{"compound": "CuAu-ordered AsGa₂Sb", "system": "1/1 superlattice", "method": "PET-OMAD-S (machine-learned potential)", "volume [Å³ per atom]": 26}
{"compound": "ZrNbTi2Ge4", "space_group": "P2/m", "system": "2 + 2 superlattice", "method": "DFT-PBEsol", "density [g/cm³]": 7.082, "mean distance to the nearest neighbour [Å]": 2.637, "lattice constant a [Å]": 4.798, "lattice constant b [Å]": 3.753, "lattice constant c [Å]": 14.89, "β of the conventional cell [°]": 93.85}
{"compound": "monoclinic GeN₂OSi", "space_group": "Cm", "system": "2/2 superlattice", "method": "DFT (LDA)", "volume [Å³ per atom]": 13}
{"compound": "orthorhombic Si₂TaZr", "space_group": "Pmn2₁", "method": "DFT-PBE", "density of states within about 0.4 eV of the Fermi level [states/eV per atom]": 0.452}
{"compound": "trigonal GaIn₂O₆Sc", "space_group": "P3̄m1", "system": "2/2 superlattice", "method": "SevenNet-l3i5+D3(BJ) (machine-learned potential)", "volume [Å³ per atom]": 12}
{"compound": "ZrSnSe4", "space_group": "Cmmm", "method": "DFT-PBEsol", "density [g/cm³]": 5.504, "mean distance to the nearest neighbour [Å]": 2.641, "lattice constant a [Å]": 8.928, "lattice constant b [Å]": 9.082, "lattice constant c [Å]": 3.913, "mean distance from Se to its 3 nearest neighbours [Å]": 2.670}
{"compound": "Zr2CN", "space_group": "C2/m", "method": "DFT-r2SCAN", "density [g/cm³]": 6.885, "mean distance to the nearest neighbour [Å]": 2.308, "lattice constant a [Å]": 10.91, "lattice constant b [Å]": 3.289, "lattice constant c [Å]": 5.694, "β of the conventional cell [°]": 100.0}
{"compound": "GaSe", "system": "sheet", "method": "DFT-HSE06", "ionization energy [eV]": 6.4}
{"compound": "trigonal lithium aluminum disulfide", "space_group": "P3m1", "method": "DFT-PBE", "lattice constant a [Å]": 3.792, "lattice constant c [Å]": 6.482, "density [g/cm³]": 2.017, "mean distance to the nearest neighbour [Å]": 2.243, "mean distance from Li to its 3 nearest neighbours [Å]": 2.301}
{"compound": "hexagonal AlCCrMo", "space_group": "P6₃mc", "method": "DFT (LDA)", "density [g/cm³]": 6.602, "mean distance to the nearest neighbour [Å]": 2.151, "lattice constant a [Å]": 2.899, "lattice constant c [Å]": 12.92, "mean distance from Mo to its 3 nearest neighbours [Å]": 2.091}
{"compound": "trigonal NbS₂Se₂W", "space_group": "P3m1", "system": "2/2 superlattice", "method": "DFT (LDA)", "remark": "doubtful", "density of states within about 0.4 eV of the Fermi level [states/eV per atom]": 0.386}
{"compound": "hexagonal LaO₆Sc₂Y", "space_group": "P6̄m2", "system": "2/2 superlattice", "method": "DFT-PBE", "hole mass (harmonic mean over directions) [m_e]": 2.024}
{"compound": "hexagonal MoSe₄W", "space_group": "P6̄m2", "method": "mBJ", "calculated band gap [eV]": 0.9, "experiment": "Mo0.5W0.5Se2 (monolayer, P63/mmc): optical gap = 1.57 eV (monolayer, 300 K, photoluminescence)"}
{"compound": "tetragonal NiPtV", "space_group": "P4/nmm", "system": "1/1 superlattice", "method": "MACE-MPA-0 (machine-learned potential)", "bulk modulus [GPa]": 151}
{"compound": "tetragonal CoPt", "space_group": "P4/nmm", "system": "4/4 superlattice", "method": "PET-OMat-S (machine-learned potential)", "volume [Å³ per atom]": 13, "experiment": "CoPt (P4/mmm): volume = 13.34 Å³/atom (diffraction)"}
{"compound": "monoclinic S₄SnZr", "space_group": "P2/m", "method": "r2SCAN+rVV10", "remark": "doubtful: it includes the strain energy of another functional's geometry", "formation energy [eV per atom]": -1.2}